According to GGA-PBE, B4CrW in P-6m2, #187 has a volume per atom of 8.6 Å3/atom.
According to GGA-PBEsol, Mn2NiCu in R3m has a volume per atom of 10.6 Å3/atom.
At the PET-OMat-S (machine-learned potential) level, calcite-type iron borate (remark: not the ground state) shows a volume per atom of 9.3 Å3/atom. In experiments on it, the volume is 8.95 Å³/atom (diffraction).
According to r²SCAN, Ba2CoMoO6 in Fm-3m, #225 (-2% biaxial strain in the (001) plane) (remark: doubtful: the cells may differ in a second way, such as a distortion that only some of them made, so their differences needn't come from the stated change) has a volume per atom of 13.1 Å3/atom. In the lab, unstrained Ba2CoMoO6 (Fm-3m) shows a volume of 13.22 Å³/atom (diffraction).
According to GGA-PBE, CsCl-type RuZr has a volume per atom of 17.5 Å3/atom. Experimentally, it has a volume of 17.21 Å³/atom (diffraction).
According to rev-vdW-DF2, RuO4 in P-43n (-2.4% biaxial strain in the (111) plane) has a volume per atom of 14.8 Å3/atom.
At the r²SCAN level, PbSeTe2Zn2 in Imm2, #44 shows a volume per atom of 31.8 Å3/atom.
At the AM05 level, I3Li2 in R-3c, #167 (at 8 GPa) shows a volume per atom of 23.3 Å3/atom.
According to GGA-PBEsol, ordered PbTi0.5Hf0.5O3 in I4mm, #107 has a volume per atom of 13.1 Å3/atom.
At the SevenNet-0 (machine-learned potential) level, HfN6Ti4Zr in C2/m, #12 (+0.8% uniaxial strain along [001]) shows a volume per atom of 10.4 Å3/atom.
At the GGA-PBE level, ZrO2 in P42/nmc (at 7.5 GPa) shows a volume per atom of 11.0 Å3/atom. In experiments on ZrO2 (P42/nmc) at ambient pressure, the volume is 11.13 Å³/atom (diffraction).
According to GGA-PBE, Mo2P4TaW in Pmm2, #25 (-0.8% biaxial strain in the (001) plane) has a volume per atom of 14.8 Å3/atom.
At the r²SCAN level, AuCs2CuO2 in C2/m, #12 shows a volume per atom of 28.2 Å3/atom.
At the PBE+D3(BJ) level, Pb2S4Se2Ti in P-3m1, #164 shows a volume per atom of 22.4 Å3/atom.
At the rev-vdW-DF2 level, O1-cobalt dioxide shows a volume per atom of 9.5 Å3/atom. In experiments on CoO2 (Cm), the volume is 10.12 Å³/atom (diffraction).
According to GGA-PBE, PbFCl-type zirconium oxysulfide (+0.75% biaxial strain in the (001) plane) has a volume per atom of 14.0 Å3/atom. When unstrained ZrOS (P213) is measured, the volume is 15.40 Å³/atom (diffraction).